First-principles data

Compound, Space group, System, Method, Remark, Result, observed
InLa₃O₆, "Cmc2₁, No. 36", -, r2SCAN meta-GGA, -, volume per atom 16.5 Å^3/atom, -
CuHfGe (101) surface, "Pnma, No. 62", -, r2SCAN meta-GGA, -, work function 4.59 eV, -
MnLaC, "P4₂/nnm, No. 134", -, r2SCAN+rVV10, -, largest site-resolved magnetic moment 2.99 μ_B; saturation magnetisation μ_0M_s 0.00 T; spin polarization ratio at the Fermi energy (absolute value) 0.00 %; E(lowest non-FM order) − E(FM) -24 meV per magnetic atom, -
MgSiAsP, I212121, interstitial Ag, a hydrogen-like model (on r2SCAN's band mass), a hydrogen-like estimate, "donor ionisation energy (E_C − E_D) 0.04 eV; deepest defect transition level, from the nearer of the VBM and CBM 0.04 eV", -
Sn₂CaF₆, "P1̄, No. 2", -, "a hybrid's calculation of manganese's light (HSE06 ΔSCF on r2SCAN+U's structure, scaled to measurement)", -, emission energy E_em of Mn²⁺ 2.363 eV, -
Zn₄Pt₂Na, "P4₂/mnm, No. 136", -, r2SCAN meta-GGA, -, bulk modulus 85 GPa, -
beta-Ta, P42/mnm, (100) surface, DFT (PBEsol), -, specific surface energy 2.89 J m⁻², Ta (Im-3m): mean surface energy 2.5 J/m² (solid at melting point)
InCdAgSe₃, "C222₁, No. 20", -, r2SCAN+rVV10, -, ΔE_f -0.57 eV per atom, -
Mn₄RbS₈, "R3̄m, No. 166", -, r2SCAN meta-GGA, -, ΔE_f -0.93 eV per atom, -
ErAgSb2, P4/nmm, -, r2SCAN+rVV10, -, volume per atom 23.7 Å^3/atom, -
Ta₅Si₃N (112̄2) surface, "P6₃/mcm, No. 193", -, DFT (PBEsol), -, specific surface energy 2.33 J m⁻², -
K2MoO4, C2/m, -, r2SCAN meta-GGA, -, bulk modulus 33 GPa, -
NiAs-type cobalt arsenide, -, -, r2SCAN meta-GGA, -, volume per atom 13.5 Å^3/atom, CoAs (Cmcm): volume 13.43 Å³/atom (diffraction)
K2Hg2NiBr8, C2/m, (11-1) surface, r2SCAN+rVV10, -, ionisation energy I at the semilocal level 5.77 eV; electron affinity χ from a semilocal functional 4.55 eV, -
Ga₄Ni₃Sr₃, "R3m, No. 160", -, r2SCAN meta-GGA, -, ΔE_f -0.47 eV per atom, -
LaGeS₃, "P2₁/c, No. 14", -, HSE06 hybrid DFT, -, theoretical band gap 2.90 eV, -